GeSSe (#156) by PET-OMat-S+D3(BJ) (machine-learned potential) => isotropic shear modulus μ (Hill approximation) 17.76 GPa, Hill Young's modulus EH 45.90 GPa, elastic stiffness constant C11 112.5 GPa, elastic stiffness constant C12 43.78 GPa, elastic stiffness constant C13 16.84 GPa, elastic stiffness constant C33 30.51 GPa
TiTa5Ru6 (P2/m) by MACE-MPA-0 (machine-learned potential) => isotropic shear modulus μ (Hill approximation) 92.03 GPa, Hill Young's modulus EH 245.0 GPa, Hill-averaged Poisson ratio 0.331, longitudinal sound velocity vl (polycrystalline) 5.169 km/s, vt (polycrystal) 2.597 km/s, Debye temperature (elastic) 345.5 K
Al3P2As (P3m1) by SevenNet-0 (machine-learned potential) => isotropic shear modulus μ (Hill approximation) 35.03 GPa, Hill Young's modulus EH 92.18 GPa, elastic stiffness constant C11 134.0 GPa, elastic stiffness constant C12 59.74 GPa, elastic stiffness constant C13 53.76 GPa, elastic stiffness constant C33 147.8 GPa
TiNbGe2Si2 (#5) by PET-OMAD-S (machine-learned potential) => isotropic shear modulus μ (Hill approximation) 104.7 GPa, Hill Young's modulus EH 251.7 GPa
Mo3Si5C8 (#156) by PET-MAD-S 1.6 (machine-learned potential) => isotropic shear modulus μ (Hill approximation) 110.3 GPa, Hill Young's modulus EH 281.7 GPa, elastic stiffness constant C11 375.2 GPa, elastic stiffness constant C12 119.7 GPa, elastic stiffness constant C13 119.6 GPa, elastic stiffness constant C33 434.6 GPa
RuPdGeSi (#31) by SevenNet-0 (machine-learned potential) => isotropic shear modulus μ (Hill approximation) 37.79 GPa, Hill Young's modulus EH 104.6 GPa, Hill-averaged Poisson ratio 0.384, longitudinal sound velocity vl (polycrystalline) 4.858 km/s, vt (polycrystal) 2.108 km/s, Debye temperature (elastic) 287.2 K
BaSeS (#9) by DFT-LDA => isotropic shear modulus μ (Hill approximation) 12.98 GPa, Hill Young's modulus EH 35.31 GPa
inverse perovskite LiSrH3 (Pm-3m) by DFT-LDA => isotropic shear modulus μ (Hill approximation) 54.65 GPa, Hill Young's modulus EH 120.7 GPa, elastic stiffness constant C11 126.2 GPa, elastic stiffness constant C12 13.22 GPa, elastic stiffness constant C44 53.46 GPa
Al3PAsSb (P3m1) by GGA-PBE => isotropic shear modulus μ (Hill approximation) 36.92 GPa, Hill Young's modulus EH 92.72 GPa, elastic stiffness constant C11 117.7 GPa, elastic stiffness constant C12 37.52 GPa, elastic stiffness constant C13 32.12 GPa
MgHfO3 (#161) by GGA-PBEsol => isotropic shear modulus μ (Hill approximation) 91.46 GPa, Hill Young's modulus EH 231.7 GPa, elastic stiffness constant C11 300.1 GPa, elastic stiffness constant C12 122.9 GPa, elastic stiffness constant C13 99.02 GPa
TiCoPtCu (#47) by EAM (force field) (remark: doubtful: it relaxed to a cell whose proportions differ from the given one's by over 8%) => isotropic shear modulus μ (Hill approximation) 54.10 GPa, Hill Young's modulus EH 146.9 GPa, Hill-averaged Poisson ratio 0.357, longitudinal sound velocity vl (polycrystalline) 4.645 km/s, vt (polycrystal) 2.188 km/s, Debye temperature (elastic) 308.5 K
SnGe (#164) by GFN1-xTB (tight binding) => isotropic shear modulus μ (Hill approximation) 12.88 GPa, Hill Young's modulus EH 35.83 GPa, elastic stiffness constant C11 65.02 GPa, elastic stiffness constant C12 52.52 GPa, elastic stiffness constant C13 37.62 GPa, elastic stiffness constant C33 111.6 GPa
InGaAl2Se6 (Cm) by MACE-MPA-0 (machine-learned potential) => isotropic shear modulus μ (Hill approximation) 13.09 GPa, Hill Young's modulus EH 32.49 GPa, Hill-averaged Poisson ratio 0.241, longitudinal sound velocity vl (polycrystalline) 2.936 km/s, vt (polycrystal) 1.715 km/s, Debye temperature (elastic) 189.8 K
ThNi4Al8 (#139) by PET-OMat-S (machine-learned potential) => isotropic shear modulus μ (Hill approximation) 79.16 GPa, Hill Young's modulus EH 194.9 GPa, elastic stiffness constant C11 260.6 GPa, elastic stiffness constant C12 59.93 GPa, elastic stiffness constant C13 52.62 GPa, elastic stiffness constant C33 237.4 GPa
simple cubic Sn by GGA-PBEsol => isotropic shear modulus μ (Hill approximation) 15.68 GPa, Hill Young's modulus EH 42.89 GPa, elastic stiffness constant C11 134.1 GPa, elastic stiffness constant C12 14.23 GPa, elastic stiffness constant C44 3.35 GPa, Hill-averaged Poisson ratio 0.368; vs lab value: Sn (I41/amd): Poisson's ratio = 0.34 (polycrystal, rolled); Sn (β (tetragonal), I41/amd): shear modulus = 20.6 GPa; Sn (β, I41/amd): Young's modulus = 50 GPa
SnCd4SeTe4 (#160) by PET-OMAD-S (machine-learned potential) => isotropic shear modulus μ (Hill approximation) 22.32 GPa, Hill Young's modulus EH 58.69 GPa, Hill-averaged Poisson ratio 0.315, longitudinal sound velocity vl (polycrystalline) 3.385 km/s, vt (polycrystal) 1.760 km/s, Debye temperature (elastic) 196.2 K
MgNiSc4O8 (#216) by PET-OMat-S (machine-learned potential) => isotropic shear modulus μ (Hill approximation) 64.20 GPa, Hill Young's modulus EH 167.6 GPa, elastic stiffness constant C11 201.0 GPa, elastic stiffness constant C12 114.3 GPa, elastic stiffness constant C44 83.54 GPa, Hill-averaged Poisson ratio 0.305
NaCs3BrICl2 (#123) by PET-OMat-S (machine-learned potential) => isotropic shear modulus μ (Hill approximation) 5.50 GPa, Hill Young's modulus EH 14.16 GPa, elastic stiffness constant C11 22.49 GPa, elastic stiffness constant C12 3.22 GPa, elastic stiffness constant C13 5.01 GPa, elastic stiffness constant C33 29.56 GPa
Ru3IrCo3 (#156) by PET-OMat-S (machine-learned potential) => isotropic shear modulus μ (Hill approximation) 131.9 GPa, Hill Young's modulus EH 334.9 GPa, elastic stiffness constant C11 448.0 GPa, elastic stiffness constant C12 155.1 GPa, elastic stiffness constant C13 133.7 GPa, elastic stiffness constant C33 437.6 GPa
PbGeO4 (#65) by SevenNet-0 (machine-learned potential) => isotropic shear modulus μ (Hill approximation) 61.02 GPa, Hill Young's modulus EH 160.2 GPa
BaHfMoO6 (#216) by PET-MAD-S 1.6 (machine-learned potential) => isotropic shear modulus μ (Hill approximation) 103.4 GPa, Hill Young's modulus EH 261.2 GPa, elastic stiffness constant C11 390.1 GPa, elastic stiffness constant C12 80.12 GPa, elastic stiffness constant C44 78.44 GPa
Zn3NCl3 (#221) by PET-OMat-S (machine-learned potential) => isotropic shear modulus μ (Hill approximation) 43.67 GPa, Hill Young's modulus EH 107.9 GPa, elastic stiffness constant C11 121.6 GPa, elastic stiffness constant C12 41.28 GPa, elastic stiffness constant C44 46.18 GPa
CrNbSe2O10 (#75) by CHGNet 0.3.0 (machine-learned potential) => isotropic shear modulus μ (Hill approximation) 27.74 GPa, Hill Young's modulus EH 65.00 GPa, elastic stiffness constant C11 100.5 GPa, elastic stiffness constant C12 5.82 GPa, elastic stiffness constant C13 11.21 GPa, elastic stiffness constant C33 51.18 GPa
SiO2 (#20) by GGA-PBE => isotropic shear modulus μ (Hill approximation) 27.88 GPa, Hill Young's modulus EH 57.28 GPa, Hill-averaged Poisson ratio 0.028, longitudinal sound velocity vl (polycrystalline) 5.204 km/s, vt (polycrystal) 3.627 km/s; vs lab value: SiO2 (P3221): longitudinal speed of sound = 6.02 km/s (from the elastic constants, on a single crystal); SiO2 (amorphous): shear modulus = 30 GPa (288 K, fibre), Poisson's ratio = 0.17 (glass), transverse speed of sound = 3764 m/s, or 3.764 km/s (293 K); SiO2 (amorphous, vitreous): Young's modulus = 73 GPa (298 K)